Simulation summary

With WC, we obtain for FeMgF4 (Cmmm, no. 65) a largest atomic spin magnetic moment of 3.562 μB. With DFT-PBE, we obtain for a slab cut parallel to the (100) plane of Ag3Ni2 (about 8 Å thick, with Au for the outermost Ag) a largest atomic spin magnetic moment of 0.385 μB. With HSE06@PBE, we obtain for MoRb4Se2S2 (Cmm2, no. 35) a largest atomic spin magnetic moment of 1.375 μB. Calculations on MnCoSr2O5 (P4/mmm, no. 123) with WC yield a largest atomic spin magnetic moment of 2.894 μB. In the lab, FeSO4 (Cmcm) shows an ordered moment of 4.1 μB (CrVO4 type, for Fe). With DFT-HSE06, we obtain for alpha-FeSO4 (Cmcm, no. 63) a largest atomic spin magnetic moment of 3.723 μB. In experiments on Mn2BaSb2 (I4/mmm), the ordered moment is 3.83 μB (tetragonal ThCr2Si2-type, single crystal, for Mn, 6 K, single-crystal neutron diffraction). Calculations on Mn2BaSb2 (I4/mmm, no. 139) with DFT (LDA) yield a largest atomic spin magnetic moment of 3.755 μB. Calculations on TiVP4O14 (P1) with PBE+U yield a largest atomic spin magnetic moment of 1.012 μB. Experimentally, CrSiTe3 (R-3) has an ordered moment of 2.8 μB (rhombohedral van der Waals layered, single crystal, for Cr, 2 K, isothermal magnetization). Calculations on CrSiTe3 (R-3) with r2SCAN+rVV10 yield a largest atomic spin magnetic moment of 3.315 μB. Calculations on a (010)-oriented CrZr4N5 surface (Immm, no. 71) (4.5 Å film) with DFT-HSE06 yield a largest atomic spin magnetic moment of 2.771 μB. Calculations on a (11-20)-oriented MnCdTe2 surface (P3m1, no. 156) (6.8 Å film) with DFT-PBE (remark: not the ground state) yield a largest atomic spin magnetic moment of 4.699 μB. As measured, Bi2MnTe4 (R-3m) has an ordered moment of 4.04 μB (for Mn, 10 K, neutron powder diffraction). Calculations on Bi2MnTe4 (R-3m, no. 166) with r2SCAN+rVV10 yield a largest atomic spin magnetic moment of 4.343 μB. With WC, we obtain for a (001)-oriented VO2 surface (Pnma, no. 62) (16.8 Å film) a largest atomic spin magnetic moment of 0.820 μB. Calculations on TiTaO4 (Cmmm) with MS2 yield a largest atomic spin magnetic moment of 0.462 μB. Calculations on a nanosheet of CrCl3 with DFT-r2SCAN yield a largest atomic spin magnetic moment of 2.788 μB. Calculations on ScBi2FeO6 (R3) with PBE+U (remark: not the ground state) yield a largest atomic spin magnetic moment of 4.268 μB. In experiments on NiPS3 (C2/m), the ordered moment is 1.05 μB (monoclinic layered honeycomb, for Ni, quoted from earlier experiment). With DFT-PBE, we obtain for NiPS3 (C2/m) a largest atomic spin magnetic moment of 1.072 μB. Calculations on a neutral Li interstitial in HfZrSi2O8 (I-4m2) (36-atom cell) with DFT-PBEsol yield a largest atomic spin magnetic moment of 0.297 μB. Calculations on Fe3Li3TeO8 (R-3m, no. 166) with DFT-r2SCAN yield a largest atomic spin magnetic moment of 3.835 μB. With PBE+D3(BJ), we obtain for ordered Ge0.5Si0.5CrTe3 (R3, no. 146) a largest atomic spin magnetic moment of 3.017 μB. Calculations on the (001) surface of ε-FeSi (P213) (6.6 Å film) with DFT-r2SCAN yield a largest atomic spin magnetic moment of 2.555 μB. Calculations on a neutral Si vacancy (site 2 of 2) in alpha-Si3N4 (28-atom cell) with DFT-PBEsol (remark: doubtful) yield a largest atomic spin magnetic moment of 0.592 μB. With DFT (LDA), we obtain for Fe2TeSO8F2 (C2, no. 5) (remark: not the ground state) a largest atomic spin magnetic moment of 3.989 μB. With LDA+U, we obtain for vanadium at the Hf position in HfGeO4 (C2/c, no. 15) (1 in 4) a largest atomic spin magnetic moment of 1.059 μB. When Ni2SiO4 (Pnma) is measured, the ordered moment is 2.03 μB (for Ni, 2 K, neutron powder diffraction). With DFT-PBEsol, we obtain for Ni2SiO4 (Fd-3m, no. 227) a largest atomic spin magnetic moment of 1.552 μB. With DFT-PBE, we obtain for ZrMnO3 (R3c, no. 161) a largest atomic spin magnetic moment of 3.962 μB. With DFT-PBEsol, we obtain for a neutral Y vacancy (4-fold site) in LuY2LaO6 (Pm, no. 6) (30-atom cell) a largest atomic spin magnetic moment of 0.483 μB. With vdW-DF-cx, we obtain for C at the N position (next to 3 Ge) in ordered Ge1.5Si1.5N4 (P-6, no. 174) (1 in 16) a largest atomic spin magnetic moment of 0.693 μB. In the lab, CuSeO4 (Pnma) shows an ordered moment of 0.9 μB (for Cu, give or take 0.1, at 7.2 K, by neutron diffraction, on a powder). With HSE06+D3(BJ), we obtain for CuSeO4 (Cmcm, no. 63) a largest atomic spin magnetic moment of 0.806 μB. With DFT-r2SCAN, we obtain for a neutral Al vacancy (site 2 of 3) in Al5InN6 (R3, no. 146) (24-atom cell) (remark: doubtful) a largest atomic spin magnetic moment of 0.577 μB. With PBE+D3(BJ), we obtain for a nanosheet of SnCuO2 a largest atomic spin magnetic moment of 0.634 μB. With SCAN, we obtain for a neutral Mg vacancy (next to 1 Se and 3 Te) in Mg3SSeTe (P3m1) (54-atom cell) a largest atomic spin magnetic moment of 0.306 μB. Calculations on a nanosheet of BiMnSbTe4 (R3m, no. 160) (2 layers) with DFT-r2SCAN yield a largest atomic spin magnetic moment of 4.320 μB.